forsterite (Mg2SiO4) (Pnma); DD-r2SCANH; calculated band gap 9.0 eV [lab value: band gap 8.8 eV (forsterite, olivine, approximate)]
wolframite-type WNiO4; HSE06; calculated band gap 3.9 eV [lab value: optical gap 3.0 eV (from a Tauc plot that assumes an indirect gap, at room temperature, by optical absorption, on a platelet of compacted powder)]
Bi2CaO6 (P-31m); HSE06; calculated band gap 2.6 eV
LiBaB3O6 (C2221); HSE06; calculated band gap 5.8 eV
PdIr2Mn (P4/nmm); r²SCAN; calculated band gap 0.0 eV
SrNaRb3Cl6 (R-3c); r2SCAN+rVV10; calculated band gap 5.7 eV
CaGa4O2H2S4 (P-3m1); HSE06+D3; calculated band gap 2.7 eV
Rh3Ga5Bi4O18 (P2); HSE06; calculated band gap 2.4 eV
Pd2La2S5 (P42/m); HSE06; calculated band gap 1.8 eV
Mn3Zn2O8 (P4332); HSE06; calculated band gap 3.6 eV
LiCuSi2B12 (P-1); r²SCAN; calculated band gap 1.5 eV
Be2BPN4 (I-42m); DD-r2SCANH; calculated band gap 5.8 eV
WHf11N16 (P2), spin-restricted; r2SCANh; calculated band gap 0.5 eV
TiAg2BaTe4 (I-42m); HSE06; calculated band gap 0.5 eV
Ni2MgO3 (Fm-3m); r²SCAN; calculated band gap 2.6 eV
Na2SiO3 (P63mc); HSE06; calculated band gap 5.0 eV
Mn3MoN4 (P63/mmc); HSE06; calculated band gap 0.0 eV
PdMg2O4 (P4122); GW (G0W0 from r2SCAN); calculated band gap 3.5 eV
NiAs-type BaO; HSE06; calculated band gap 3.8 eV [lab value: BaO (NaCl structure, Fm-3m): band gap 3.98 eV (2 K, direct, at X)]
La4Pt2ThTe8 (I-4); HSE06; calculated band gap 1.1 eV
CaInOHS2 (P-3m1); HSE06+D3; calculated band gap 2.9 eV
RbGa4O4H3F8 (Cm); HSE06; calculated band gap 4.8 eV
Pb3Se2S (Cmcm); r2SCAN+rVV10; calculated band gap 1.2 eV
Ta4In2O11 (R-3c); HSE06; calculated band gap 1.7 eV